| crystal | space group | system | method | remark | result | measured |
|---|---|---|---|---|---|---|
| layered LiCoO2 | - | at 5 gigapascals | DFT-PBEsol | doubtful | directional harmonic mean hole mass ⟨1/mh*⟩⁻¹ 3.143 mₑ | - |
| rhombohedral NaN3 | - | - | PBEsol+D3(BJ) | - | directional harmonic mean hole mass ⟨1/mh*⟩⁻¹ 2.295 mₑ | - |
| 2H delafossite AgAlO2 | - | - | DFT (LDA) | - | directional harmonic mean hole mass ⟨1/mh*⟩⁻¹ 3.446 mₑ | - |
| antifluorite Rb2S | - | biaxially strained by -1.6% in the (001) plane | MS2 | doubtful | directional harmonic mean hole mass ⟨1/mh*⟩⁻¹ 2.783 mₑ | - |
| Ca2ZnAs2 | I4/mmm, no. 139 | - | TASK | - | directional harmonic mean hole mass ⟨1/mh*⟩⁻¹ 0.411 mₑ | - |
| 2H-AlN | - | biaxially strained by +3% in the (0001) plane | DFT-r2SCAN | - | directional harmonic mean hole mass ⟨1/mh*⟩⁻¹ 0.658 mₑ; E_strained − E_unstrained 26.46 meV/atom; average in-plane stress (tensile positive) 13.06 GPa | - |
| ScAlN2 | R3m, no. 160 | uniaxial [1-100] strain of +1.6% | BLYP | - | directional harmonic mean hole mass ⟨1/mh*⟩⁻¹ 2.162 mₑ | - |
| MgHgS2 | P-4m2, no. 115 | - | DFT-PBEsol | - | directional harmonic mean hole mass ⟨1/mh*⟩⁻¹ 0.343 mₑ; polycrystalline shear modulus in the Voigt-Reuss-Hill approximation 16.69 GPa; Hill Young's modulus EH 45.73 GPa; C11 90.11 GPa; C12 38.85 GPa | - |
| ceria (CeO2) | Fm-3m | +2% uniaxial strain along [111] | LAK | doubtful | directional harmonic mean hole mass ⟨1/mh*⟩⁻¹ 1.526 mₑ | - |
| 2H-GeC | - | - | DFT-PBEsol | - | directional harmonic mean hole mass ⟨1/mh*⟩⁻¹ 0.463 mₑ | - |
| YTaO4 | I41/amd, no. 141 | - | DFT-PBE | - | directional harmonic mean hole mass ⟨1/mh*⟩⁻¹ 4.666 mₑ; polycrystalline shear modulus in the Voigt-Reuss-Hill approximation 38.97 GPa; Hill Young's modulus EH 106.0 GPa; C11 222.8 GPa; C12 67.33 GPa | YTaO4 (P2/c): Young's modulus = 182 GPa (film, nanoindentation) |
| MgZn2O3 | I-4m2 | - | DFT-PBEsol | - | directional harmonic mean hole mass ⟨1/mh*⟩⁻¹ 0.686 mₑ; polycrystalline shear modulus in the Voigt-Reuss-Hill approximation 41.07 GPa; Hill Young's modulus EH 112.0 GPa; C11 215.1 GPa; C12 76.82 GPa | - |
| Mg2GeO4 | Fd-3m, no. 227 | - | DFT-PBEsol | - | directional harmonic mean hole mass ⟨1/mh*⟩⁻¹ 0.891 mₑ | - |
| vacancy-ordered double perovskite Cs2SnCl6 | - | biaxially strained by +0.5% in the (001) plane | DFT-r2SCAN | doubtful | directional harmonic mean hole mass ⟨1/mh*⟩⁻¹ 1.901 mₑ | - |
| Ga2AlAs2Sb | I-4m2, no. 119 | - | DFT-PBEsol | doubtful: the gap is so narrow that the bands may be inverted | directional harmonic mean hole mass ⟨1/mh*⟩⁻¹ 0.068 mₑ | - |
| Cs2AgBiCl6 double perovskite | - | - | MS2 | - | directional harmonic mean hole mass ⟨1/mh*⟩⁻¹ 0.432 mₑ | - |
| InAl2P2As | I-4m2, no. 119 | - | DFT-PBEsol | - | directional harmonic mean hole mass ⟨1/mh*⟩⁻¹ 0.245 mₑ; polycrystalline shear modulus in the Voigt-Reuss-Hill approximation 38.80 GPa; Hill Young's modulus EH 99.31 GPa; C11 135.7 GPa; C12 33.17 GPa | - |
| MgAl2O4 spinel | Fd-3m, no. 227 | biaxially strained by -4.5% in the (001) plane | DFT-PBEsol | doubtful | directional harmonic mean hole mass ⟨1/mh*⟩⁻¹ 1.830 mₑ | - |
| GaAl2N3 | I4/mmm, no. 139 | biaxially strained by -0.75% in the (100) plane | DFT-PBEsol | - | directional harmonic mean hole mass ⟨1/mh*⟩⁻¹ 0.720 mₑ; polycrystalline shear modulus in the Voigt-Reuss-Hill approximation 203.9 GPa; Hill Young's modulus EH 487.6 GPa; E_strained − E_unstrained 2.145 meV/atom; average in-plane stress (tensile positive) -4.867 GPa | - |
| B2NP | P3m1, no. 156 | - | RPBE | - | directional harmonic mean hole mass ⟨1/mh*⟩⁻¹ 0.326 mₑ | - |
| InAl3P2As2 | P-4m2, no. 115 | - | DFT-PBE | - | directional harmonic mean hole mass ⟨1/mh*⟩⁻¹ 0.261 mₑ | - |
| wurtzite SiGe | - | (0001) plane strained biaxially by -2.4%, remaining dimensions unchanged | GFN1-xTB (tight binding) | - | directional harmonic mean hole mass ⟨1/mh*⟩⁻¹ 0.294 mₑ; E_strained − E_unstrained 16.80 meV/atom; average in-plane stress (tensile positive) -5.142 GPa | - |
| CsNa3F4 | Pm-3m, no. 221 | - | DFT-PBEsol | doubtful | directional harmonic mean hole mass ⟨1/mh*⟩⁻¹ 0.997 mₑ | - |
| Al2PSb | P-4m2, no. 115 | at 2 gigapascals | DFT-PBEsol | - | directional harmonic mean hole mass ⟨1/mh*⟩⁻¹ 0.243 mₑ | - |
| Na2Se | Fm-3m, no. 225 | in the unit cell of Na2S | PBE+D3 | - | directional harmonic mean hole mass ⟨1/mh*⟩⁻¹ 0.760 mₑ | - |
| wurtzite GaP | P63mc, no. 186 | - | DFT-PBEsol | - | directional harmonic mean hole mass ⟨1/mh*⟩⁻¹ 0.258 mₑ; polycrystalline shear modulus in the Voigt-Reuss-Hill approximation 52.56 GPa; Hill Young's modulus EH 130.6 GPa; C11 161.2 GPa; C12 53.23 GPa | GaP (F-43m): shear modulus = 56.5 GPa, Young's modulus = 140 GPa; GaP (zincblende, F-43m): hole mass = 0.5 m_e (300 K) |
| 3C-SiC | F-43m, no. 216 | uniaxial [110] strain of -1% | DFT-PBEsol | - | directional harmonic mean hole mass ⟨1/mh*⟩⁻¹ 0.497 mₑ; E_strained − E_unstrained 1.726 meV/atom; longitudinal stress in uniaxial tension (+) or compression (−) -4.665 GPa | unstrained SiC (3C, F-43m): hole mass = 0.45 m_e |
| YGaN2 | P-4m2, no. 115 | biaxially strained by -2% in the (001) plane | DFT-PBE | - | directional harmonic mean hole mass ⟨1/mh*⟩⁻¹ 1.405 mₑ; E_strained − E_unstrained 5.377 meV/atom; average in-plane stress (tensile positive) -2.894 GPa | - |
| O3-NaRhO2 | - | biaxially strained by -4.5% in the (0001) plane | WC | doubtful | directional harmonic mean hole mass ⟨1/mh*⟩⁻¹ 2.798 mₑ | - |
| rock-salt LiCl | - | biaxially strained by +3.6% in the (001) plane | DFT (LDA) | doubtful | directional harmonic mean hole mass ⟨1/mh*⟩⁻¹ 1.099 mₑ | - |
| InAl2N3 | I-4m2, no. 119 | (001) plane strained biaxially by -4.5%, remaining dimensions unchanged | DFT-PBEsol | doubtful | directional harmonic mean hole mass ⟨1/mh*⟩⁻¹ 0.563 mₑ | - |
| antifluorite Li2Te | - | uniaxial [111] strain of -1.2% | DFT (LDA) | - | directional harmonic mean hole mass ⟨1/mh*⟩⁻¹ 0.448 mₑ | - |